## orthorhombic VNbSe4 in Cmmm, no. 65
DFT-LDA results
density of states N(E) averaged over approximately EF ± 0.2 eV: 0.737 states/eV per atom
near-EF spin polarization: 11.44 %
largest on-site spin moment: 0.265 μ_B

## hexagonal SbVS4 in P-6m2, no. 187
PBE+D3(BJ) results
mean atomic volume: 19.2 Å³ per atom

## GaAlN2 in R3m, +3% biaxial strain in the (0001) plane, other dimensions held
HSE06@PBE results
calculated VBM–CBM gap: 3.32 eV

## trigonal WNbSSe3 in P3m1, no. 156
rev-vdW-DF2 results
calculated VBM–CBM gap: 0.00 eV

## monoclinic ordered Mg0.5Zn0.5Fe5O8 in Cm, no. 8
r²SCAN results
total magnetic moment per atom: 0.00 Bohr magnetons per atom

## orthorhombic ordered Sn0.5Ge0.5O2 in Pmn21, no. 31, strained +1.12% in shear between [001] and [100]
GGA-PBE results
calculated direct gap Eg,dir: 0.672 eV

## trigonal Zn2PCl in P3m1, no. 156
DFT-LDA results
E_f: -0.49 eV atom⁻¹

## BaTi2Sb2S in P4/mmm
PET-OMat-S (machine-learned potential) results
lowest zone-center optical phonon frequency (negative if imaginary): 67.68 cm-1

## Ni in Fm-3m
DFT-LDA results
mean atomic volume: 10.0 Å³ per atom
expt.: volume = 10.94 Å³/atom (diffraction)

## CuAl2-type Ta2Ni in I4/mcm, no. 140
r²SCAN results
E_f: -0.24 eV atom⁻¹

## hcp Mg in P63/mmc, no. 194, P = 1.5 GPa
RPBE results
calculated VBM–CBM gap: 0.00 eV
expt.: Mg (hex, P63/mmc) at ambient pressure: band gap = 0 eV (a metal, no gap)

## trigonal HfMoC in P3m1, no. 156
GGA-PBE results
ρλ perpendicular to the c-axis: 19.75 10⁻¹⁶ Ω m²
ρ0λ along c: 24.62 10⁻¹⁶ Ω m²

## Al2B3N2P3 in Cm, +3% uniaxial strain along [010], other dimensions held
DFT-LDA results
remark: doubtful
strain-induced change in total energy: 10.15 meV per atom

## rhombohedral Ba2BiTaO6, -1% uniaxial deformation along [0001]
GGA-PBEsol results
calculated direct gap Eg,dir: 2.434 eV
expt.: Ba2BiTaO6 (R-3): band gap = 3.2 eV (film, 40 nm, optical absorption)

## Pb4C3Ge in P-43m, -0.75% uniaxial strain along [110]
GGA-PBE results
calculated VBM–CBM gap: 0.00 eV

## monoclinic GeSi2Sb4 in P21/m, no. 11
GGA-PBEsol results
theoretical density: 4.646 g/cm³
average distance from each atom to its closest neighbor: 2.640 angstrom
a-axis length: 10.85 angstrom
unit-cell parameter b: 4.033 angstrom
unit-cell edge length c: 10.89 angstrom
lattice angle β of the conventional cell: 112.6 °

## TaWTe4, 2D slab
GGA-PBE results
average distance from each atom to its closest neighbor: 2.759 angstrom
vertical height h between the lowest and highest atoms: 3.812 angstrom
a-axis length: 3.614 angstrom
unit-cell parameter b: 6.261 angstrom
⟨dNN⟩ (Te site, 3-fold coordination): 2.782 angstrom

## orthorhombic MoWO5 in Amm2, no. 38
PET-OMat-S (machine-learned potential) results
mean atomic volume: 14.1 Å³ per atom

## rhombohedral CdSnAsBi in R3m, no. 160
PW91 results
remark: doubtful: it includes the strain energy of another functional's geometry
E_f: -0.03 eV atom⁻¹

## trigonal ordered Mg0.5Zn0.5O in P3m1, no. 156
GGA-PBE results
calculated direct gap Eg,dir: 1.717 eV
expt.: Mg0.5Zn0.5O (alloy, P63mc): band gap = 4.5 eV (film)

## hexagonal Hf2Zr3Ga in P-6m2, no. 187
PET-OMat-S (machine-learned potential) results
lowest zone-center optical phonon frequency (negative if imaginary): 40.62 cm-1

## orthorhombic HfGe3O8 in Cmmm, no. 65, (001) in-plane biaxial strain of -3.6%
r²SCAN results
longest Ge–neighbour distance in the first coordination sphere: 1.937 angstrom
ε⊥ (normal to the (001) plane): 2.663 %

## Mg2CdPAs in P3m1, -1.2% biaxial strain in the (0001) plane
GGA-PBE results
strain-induced change in total energy: 2.711 meV per atom
mean in-plane stress σ∥ (positive = tensile): -1.626 GPa

## cubic ordered Cd0.25Zn0.75S in P-43m, no. 215
GLLB-SC results
hole eff. mass (directional harmonic avg.): 0.421 m₀